DFT results

When MoS2 (1T, P-3m1) at ambient pressure is measured, a = 3.19, c = 5.945 Å (single crystal, single-crystal X-ray diffraction). When MoS2 (molybdenite, P63/mmc) at ambient pressure is measured, the density is 5.06 g/cm³. We ran r²SCAN+D3(BJ) on 1T-MoS2 (under 4 GPa) and found that its lattice parameter a is 3.186 Å, its unit cell dimension c is 5.635 Å, its density is 5.365 g/cm3, its nearest-neighbor distance averaged over all atoms is 2.401 Å, its minimum first-shell distance around Mo is 2.401 Å and its maximum first-shell bond length around molybdenum is 2.401 Å.

We ran r²SCAN+rVV10 on Nb3SnS5Se3 (#156) (under 0.5 GPa) and found that its lattice parameter a is 3.506 Å, its unit cell dimension c is 23.89 Å, its density is 5.187 g/cm3, its nearest-neighbor distance averaged over all atoms is 2.541 Å, its minimum first-shell distance around S is 2.489 Å and its maximum first-shell bond length around sulfur is 2.501 Å.

We ran r²SCAN+D3(BJ) on HfTi4S10 (#164) (under biaxial strain of -3% in the (0001) plane) and found that its lattice parameter a is 3.350 Å, its unit cell dimension c is 28.93 Å, its density is 4.077 g/cm3, its nearest-neighbor distance averaged over all atoms is 2.418 Å, its minimum first-shell distance around Hf is 2.478 Å and its maximum first-shell bond length around hafnium is 2.478 Å.

When ZrMoWO8 (Cm) is calculated with DFT-PBEsol, the lattice parameter a is 9.714 Å, the lattice parameter b is 6.017 Å, the unit cell dimension c is 6.344 Å, the density is 4.528 g/cm3, the nearest-neighbor distance averaged over all atoms is 1.810 Å and the lattice angle β of the conventional cell is 99.27 °.

We ran DFT (r2SCAN) on In2Al2NAs3 (Pmm2) (+1% uniaxial strain along [001]) and found that its lattice parameter a is 3.988 Å, its lattice parameter b is 7.884 Å, its unit cell dimension c is 5.527 Å, its density is 4.992 g/cm3, its nearest-neighbor distance averaged over all atoms is 2.258 Å and its minimum first-shell distance around Al is 1.906 Å.

When Sc2InAl2N5 (#160) (under 1.5 GPa) is calculated with DFT (r2SCAN), the lattice parameter a is 3.081 Å, the unit cell dimension c is 37.81 Å, the density is 5.270 g/cm3, the nearest-neighbor distance averaged over all atoms is 2.157 Å and the average Al-site bond length (6 nearest neighbors) is 2.107 Å.

When PtTaNbTe6 (#8) is calculated with r²SCAN+rVV10, the lattice parameter a is 13.73 Å, the lattice parameter b is 3.586 Å, the unit cell dimension c is 11.27 Å, the density is 8.317 g/cm3, the nearest-neighbor distance averaged over all atoms is 2.713 Å and the lattice angle β of the conventional cell is 117.3 °.

When Co3AgCu4 (P2/m) is calculated with DFT-PBEsol, the lattice parameter a is 5.213 Å, the lattice parameter b is 2.541 Å, the unit cell dimension c is 7.077 Å, the density is 9.548 g/cm3, the nearest-neighbor distance averaged over all atoms is 2.479 Å and the lattice angle β of the conventional cell is 91.27 °.

Measurements on unstrained V3Si (Pm-3n) find a = 4.712 Å. Measurements on unstrained V3Si (cubic, Pm-3n) find a density of 5.74 g/cm³ (theoretical density). When A15 V3Si (under uniaxial strain of -0.75% in the [111] direction) is calculated with DFT (r2SCAN), the lattice parameter a is 4.679 Å, the density is 5.866 g/cm3, the nearest-neighbor distance averaged over all atoms is 2.409 Å, the minimum first-shell distance around Si is 2.615 Å, the maximum first-shell bond length around silicon is 2.616 Å and the mean ε_trans is 0.268 %.

Experimentally, C7H3IN4 (P21) has a = 4.325, b = 6.907, c = 13.398 Å (100 K, X-ray diffraction, on the paper's own axes). When C7H3IN4 (P21) (at 1.5 GPa) is calculated with r²SCAN+D3(BJ), the lattice parameter a is 4.159 Å, the lattice parameter b is 6.713 Å, the unit cell dimension c is 13.02 Å, the density is 2.501 g/cm3, the nearest-neighbor distance averaged over all atoms is 1.261 Å and the minimum first-shell distance around H is 1.078 Å.

When NiIn5 (#140) is calculated with DFT (r2SCAN), the lattice parameter a is 7.022 Å, the unit cell dimension c is 10.82 Å, the density is 7.876 g/cm3, the nearest-neighbor distance averaged over all atoms is 2.832 Å, the minimum first-shell distance around Ni is 2.706 Å and the maximum first-shell bond length around nickel is 2.895 Å.

Measurements on unstrained FeGe (hexagonal B35 (CoSn type), P6/mmm) find a = 5.002, c = 4.055 Å. When hexagonal FeGe (under uniaxial strain of +3% in the [0001] direction) is calculated with DFT (r2SCAN), the lattice parameter a is 4.969 Å, the unit cell dimension c is 4.235 Å, the density is 7.067 g/cm3, the nearest-neighbor distance averaged over all atoms is 2.509 Å, the minimum first-shell distance around Fe is 2.485 Å and the maximum first-shell bond length around iron is 2.558 Å.

When Bi2GeO5 (Cmc21) is measured, a = 15.667, b = 5.493, c = 5.376 Å (diffraction, on the paper's own axes). We ran DFT (r2SCAN) on Bi2GeO5 (#36) (under biaxial strain of +2% in the (100) plane) and found that its lattice parameter a is 15.50 Å, its lattice parameter b is 5.632 Å, its unit cell dimension c is 5.508 Å, its density is 7.882 g/cm3, its nearest-neighbor distance averaged over all atoms is 1.957 Å and its minimum first-shell distance around O is 1.735 Å.

When Ge3AsO4F3 (#146) (under 2 GPa) is calculated with DFT (r2SCAN), the lattice parameter a is 11.29 Å, the unit cell dimension c is 4.546 Å, the density is 4.112 g/cm3, the nearest-neighbor distance averaged over all atoms is 1.798 Å, the minimum first-shell distance around As is 1.692 Å and the maximum first-shell bond length around arsenic is 1.693 Å.

When ZrTa2SnSe8 (P2/m) (+1% uniaxial strain along [010]) is calculated with r²SCAN+rVV10, the lattice parameter a is 8.928 Å, the lattice parameter b is 3.695 Å, the unit cell dimension c is 9.054 Å, the density is 6.707 g/cm3, the nearest-neighbor distance averaged over all atoms is 2.610 Å and the minimum first-shell distance around Zr is 2.680 Å.

Experiment gives C10H3Br2Cl2IN2 (P1) a = 6.89, b = 9.064, c = 11.774 Å (single crystal, 110 K, single-crystal X-ray diffraction, on the paper's own axes). We ran r²SCAN+D3(BJ) on C10H3Br2Cl2IN2 (P1) (at 1 GPa) and found that its lattice parameter a is 6.600 Å, its lattice parameter b is 8.919 Å, its unit cell dimension c is 11.38 Å, its density is 2.746 g/cm3, its nearest-neighbor distance averaged over all atoms is 1.402 Å and its minimum first-shell distance around N is 1.318 Å.